Calculated properties

YMg2SbO6 (R3)
functional: PBEsol
lowest q = 0 optical phonon frequency ν_opt (minus sign if imaginary): 172.3 cm-1
mean electronic dielectric constant ε_∞: 3.819
n_∞ (orientational average): 1.954
Δn (n_e − n_o): -0.028

MoO2 (Pbcn)
functional: BLYP
remark: doubtful: it includes the strain energy of another functional's geometry
formation enthalpy: -2.07 eV per atom
experiment: MoO2 (P21/c): formation enthalpy = -588.9 kJ/mol (298 K)

NiAs-type AlAs
functional: OFR2
atomic volume: 18.0 Å³ per atom
experiment: AlAs (F-43m): volume = 22.67 Å³/atom (diffraction)

LaCuPO (R-3m)
functional: MACE-MPA-0 (machine-learned potential)
atomic volume: 17.5 Å³ per atom

PtSrGe3 (I4mm)
functional: rSCAN
electronic DOS in a window of about ±0.2 eV centered on the Fermi energy: 0.319 states/eV per atom

Hf2NbS3Te3 (P3m1), -3% biaxial strain in the (0001) plane, other dimensions held
functional: HSE06+D3(BJ)
electronic DOS in a window of about ±0.2 eV centered on the Fermi energy: 0.347 states/eV per atom

simple cubic Bi
functional: vdW-DF3-opt2
electronic DOS in a window of about ±0.2 eV centered on the Fermi energy: 0.571 states/eV per atom
average Fermi velocity: 16.45 10⁵ m/s

NbHf3O8 (Cmmm), -1% [001] uniaxial strain
functional: r2SCAN
E_strained − E_unstrained: 0.615 meV per atom
longitudinal stress in uniaxial tension (+) or compression (−): -1.988 GPa